crystal  symmetry  method  result  experiment
SnZnK7Rb  P3m1  r²SCAN  electrical resistivity due to phonon scattering at 300 K in the direction of highest conductivity, calculated with r²SCAN 4.78 uOhm cm; ρ_max/ρ_min over crystal directions in r2SCAN 20.76; phonon-limited resistivity at 77 K from the Ziman formula (r2SCAN) 1.58 uOhm cm; temperature coefficient of the phonon-limited resistivity at 300 K in r2SCAN 0.34 % per K; electron transport lifetime τtr at 300 K (Drude model, r2SCAN) 69.3 fs; unscreened plasma frequency ωp from the r²SCAN functional 3.18 eV  -
CrSiTe3 (chromium silicon telluride)  P-31m  r2SCAN+rVV10  total magnetic moment per atom 0.00 Bohr magnetons per atom  CrSiTe3 (R-3): saturation moment per atom = 0.56 μB (single crystal, 2 K, vibrating sample magnetometry)
Bi2YO4Br  P4/mmm  the Wannier-Mott model (on r2SCAN's masses and permittivity)  exciton radius in the hydrogenic Wannier-Mott model 11.0 Å; exciton binding energy in the hydrogenic Wannier model 0.121 eV  -
KBOF2  P2_1/c  r2SCAN+rVV10  density 2.69 g/cm^3; ΔE vs. competing phases -31 meV/atom; cohesive energy 5.40 eV atom⁻¹  KBOF2 (phase not stated): density = 2.861 g/cm³ (X-ray)
scheelite scandium vanadate  -  r2SCAN, harmonic  lowest zone-center optical phonon frequency from r2SCAN (imaginary modes shown as negative) 185 cm-1; highest Γ-point phonon frequency without LO-TO splitting (r2SCAN) 839 cm-1; lowest wavenumber of the cell-doubling phonons calculated with r2SCAN (negative if imaginary) 89 cm-1; most negative vibrational frequency with the r2SCAN meta-GGA (0 if all frequencies are real) 0 cm-1; maximum phonon energy ħω_max (r²SCAN) 915 cm-1; average phonon frequency (r2SCAN) 402 cm-1  highest zone-centre phonon = 826.1 cm⁻¹ (powder, Raman)
CdK2Ge2F12  I-4  r²SCAN  density 3.33 g/cm^3; cohesive energy 4.00 eV atom⁻¹  -
Pd2RhTh  P4/mmm  r²SCAN  density 12.68 g/cm^3; ΔE vs. competing phases 4 meV/atom; cohesive energy 5.82 eV atom⁻¹; DOS(EF) 0.44 per eV per atom  -
LuSe2S  Cmcm  r²SCAN  density 6.98 g/cm^3; ΔE vs. competing phases 48 meV/atom; cohesive energy 4.43 eV atom⁻¹; DOS(EF) 0.14 per eV per atom  -
BaZnGe  P63/mmc  r²SCAN  heat of formation -0.60 eV atom⁻¹  -
KNa4C2N7  C2/m  r²SCAN  heat of formation -0.47 eV atom⁻¹  -
Os2PbO4N2  C2/m  r²SCAN  total magnetic moment per atom 0.00 Bohr magnetons per atom  -
GaNaS2  I4/mcm  r²SCAN  heat of formation -1.09 eV atom⁻¹  -
AcCl3 (actinium chloride)  P6_3/m  r2SCAN+rVV10  density 4.84 g/cm^3; ΔE vs. competing phases -1471 meV/atom; cohesive energy 4.91 eV atom⁻¹  density = 4.81 g/cm³ (printed as specific gravity)
Ca2Pb (dicalcium plumbide)  Pnma  r²SCAN  r2SCAN full-QHA average linear CTE at 300 K 17.7 ppm/K; degree of cancellation of the positive CTE contribution by negative thermal expansion (NTE) modes at T = 300 K, calculated with r2SCAN 5 %  -
ZnMnCaP2  P2/m  r²SCAN  total magnetic moment per atom 0.00 Bohr magnetons per atom  -
CuBaSb  P6_3/mmc  r²SCAN  volume 29.2 A^3/atom  -
NiK2H6  Fm-3m  r2SCAN+rVV10  density 1.96 g/cm^3; ΔE vs. competing phases -56 meV/atom; cohesive energy 2.59 eV atom⁻¹  -
Rh8MgY2Li  P-4m2  r²SCAN  logarithmic average phonon frequency ω_log 13.0 meV; clean-limit London penetration depth (r2SCAN) 61 nm; ξ0 (clean limit, r2SCAN) 32 nm; Fermi-surface variation of the superconducting energy gap Δ calculated with r2SCAN 25 %; electron–phonon coupling constant times mean square phonon energy in r2SCAN 209 meV²  -
PbSCNCl  Pnma  r2SCAN+rVV10  calculated electronic band gap 3.38 eV  -
InSb2S4Cl  C2/m  r2SCAN+rVV10  mh* along the heaviest direction 4.56 m_e; separation ΔE between the top valence band and the next lower band at the hole band edge 0.28 eV; minimum interband spacing to the next-higher band over near-edge electron states 0.03 eV; smallest energy separation to the next band among states near the valence band maximum 0.07 eV; minimum in-plane me* 0.19 m_e; conduction-band effective mass ratio in the layer plane (heaviest to lightest direction) 6.4  -
BeRuNiSi  F-43m  a learned potential, which relaxed it where DFT didn't  volume from machine-learning force field relaxation without DFT refinement 10.63 A^3/atom; formation energy of the structure optimised solely with a machine-learnt potential -0.541 eV atom⁻¹; E_hull (ML potential only, no DFT relaxation) 22 meV/atom  -
AlIr2Sc  Fm-3m  r²SCAN  electrical resistivity due to phonon scattering at 300 K in the direction of highest conductivity, calculated with r²SCAN 8.40 uOhm cm; ρ_max/ρ_min over crystal directions in r2SCAN 1; phonon-limited resistivity at 77 K from the Ziman formula (r2SCAN) 1.15 uOhm cm; temperature coefficient of the phonon-limited resistivity at 300 K in r2SCAN 0.39 % per K; electron transport lifetime τtr at 300 K (Drude model, r2SCAN) 232.3 fs; unscreened plasma frequency ωp from the r²SCAN functional 1.58 eV  -
zinc blende lithium chloride  -  r²SCAN  total magnetic moment per atom 0.00 Bohr magnetons per atom  -
HgBaSiTe4  I-4  r2SCAN+rVV10  volume 35.5 A^3/atom  -